DFT results

When MnSe [R-3m] is calculated with revPBE, the largest local magnetic moment (spin contribution) is 4.193 μB. We ran r²SCAN+rVV10 on rhombohedral CsCrS<sub>2</sub> [R-3m, No. 166] and found that its largest local magnetic moment (spin contribution) is 2.881 μB. We ran r²SCAN on S substituting for I in K3ClI2 [P-3m1] (1 in 8) (remark: doubtful) and found that its largest local magnetic moment (spin contribution) is 0.797 μB. We ran HSE on monoclinic Mg<sub>3</sub>MnO<sub>4</sub> [C2/m, No. 12] and found that its largest local magnetic moment (spin contribution) is 4.211 μB. We ran GGA-PBE on hexagonal BaSrMn<sub>2</sub>O<sub>6</sub> [P-6m2, No. 187] (remark: not the ground state) and found that its largest local magnetic moment (spin contribution) is 2.807 μB. When a sheet of tetragonal FeTe [P4/nmm] (1 layer) is calculated with rev-vdW-DF2, the largest local magnetic moment (spin contribution) is 1.887 μB. When orthorhombic CrVO<sub>4</sub> is calculated with r²SCAN, the largest local magnetic moment (spin contribution) is 2.821 μB. Experiment gives it an ordered moment of 2.1 μB (for Cr, 4.2 K). We ran PBE0 on a neutral vacancy on the cadmium sublattice in trigonal CdTe [P3m1, No. 156] (36-atom cell) and found that its largest local magnetic moment (spin contribution) is 0.168 μB. When a neutral Cs vacancy (site 2 of 2) in Cs2ZrBr3I3 [R3m] (36-atom cell) is calculated with PBE0, the largest local magnetic moment (spin contribution) is 0.061 μB. When wolframite-type NiWO<sub>4</sub> is calculated with GGA-PBE, the largest local magnetic moment (spin contribution) is 1.555 μB. In experiments on it, the ordered moment is 2.25 μB (single crystal, for Ni, single-crystal neutron diffraction). We ran PBE+D2 on carbon replacing nitrogen (next to 3 Ga and 3 Sc) in trigonal YScGaN<sub>3</sub> [P3m1, No. 156] (1 in 12) and found that its largest local magnetic moment (spin contribution) is 0.349 μB. When the (010) surface plane of orthorhombic MgFeF<sub>4</sub> [Cmmm, No. 65] (13.7 Å film) is calculated with GGA-PBEsol, the largest local magnetic moment (spin contribution) is 3.613 μB. When the (11-20) surface plane of rhombohedral AgCrSeTe [R3m, No. 160] (6.5 Å film) is calculated with GGA-PBEsol, the largest local magnetic moment (spin contribution) is 3.270 μB. We ran LAK on rhombohedral ZrVH<sub>4</sub> [R-3m, No. 166] (remark: doubtful) and found that its largest local magnetic moment (spin contribution) is 1.789 μB. We ran GGA-PBE on the (001) surface plane of tetragonal VF<sub>2</sub> [P4<sub>2</sub>/mnm, No. 136] (8.2 Å film) and found that its largest local magnetic moment (spin contribution) is 2.648 μB. We ran HSE03 on cubic EuS [Fm-3m, No. 225] and found that its largest local magnetic moment (spin contribution) is 6.681 μB. When C substituting for N in wurtzite AlN [P63mc] (1 in 18) is calculated with PW91, the largest local magnetic moment (spin contribution) is 0.431 μB. When Nb2VSnO8 [Imm2] is calculated with HSEsol, the largest local magnetic moment (spin contribution) is 2.330 μB. We ran PBE+U on monoclinic VP<sub>2</sub>O<sub>7</sub> [P2<sub>1</sub>, No. 4] and found that its largest local magnetic moment (spin contribution) is 1.015 μB. When N substituting for O (site 2 of 9) in La5LuO9 [Cm] (5.56% N) is calculated with GGA-PBEsol (remark: doubtful), the largest local magnetic moment (spin contribution) is 0.476 μB. When a neutral vacancy on the germanium sublattice (4-fold site) in rhombohedral ordered Ge<sub>1.5</sub>Si<sub>1.5</sub>N<sub>4</sub> [R-3m, No. 166] (28-atom cell) is calculated with r²SCAN, the largest local magnetic moment (spin contribution) is 0.274 μB. We ran GGA-PBE on cubic Cs<sub>2</sub>MnHgF<sub>6</sub> [Fm-3m, No. 225] and found that its largest local magnetic moment (spin contribution) is 2.784 μB. We ran PBE+U on monoclinic HfNbZrTiO<sub>8</sub> [Pm, No. 6] and found that its largest local magnetic moment (spin contribution) is 0.880 μB. We ran PBE+D3 on monoclinic Si<sub>12</sub>CN<sub>15</sub> [Pm, No. 6] and found that its largest local magnetic moment (spin contribution) is 0.840 μB. We ran r²SCAN on the (11-20) surface of MnZn4Se5 [R3m] (4.1 Å film) and found that its largest local magnetic moment (spin contribution) is 4.306 μB. When a neutral W vacancy in a sheet of WMoSe4 (36-atom cell) is calculated with GGA-PBEsol, the largest local magnetic moment (spin contribution) is 0.160 μB. When a 2D form of rhombohedral ReAg<sub>2</sub>Cl<sub>6</sub> [R-3, No. 148] (1 layer) is calculated with vdW-DF-C09, the largest local magnetic moment (spin contribution) is 2.124 μB. We ran HSE on tetragonal Ba<sub>4</sub>TiFeTa<sub>2</sub>O<sub>12</sub> [I4/mmm, No. 139] and found that its largest local magnetic moment (spin contribution) is 3.742 μB. When cubic CuAl<sub>2</sub>O<sub>4</sub> [Fd-3m, No. 227] is calculated with PBE+U, the largest local magnetic moment (spin contribution) is 0.561 μB. When rhombohedral CoSnO<sub>3</sub> [R3c, No. 161] is calculated with GGA-PBE (remark: not the ground state), the largest local magnetic moment (spin contribution) is 2.586 μB. When a 2D form of monoclinic MnPS<sub>3</sub> [C2/m, No. 12] (1 layer) is calculated with DFT-LDA (remark: not the ground state), the largest local magnetic moment (spin contribution) is 4.647 μB. When CoCO3 [R-3c] is calculated with LDA+U (remark: not the ground state), the largest local magnetic moment (spin contribution) is 2.656 μB.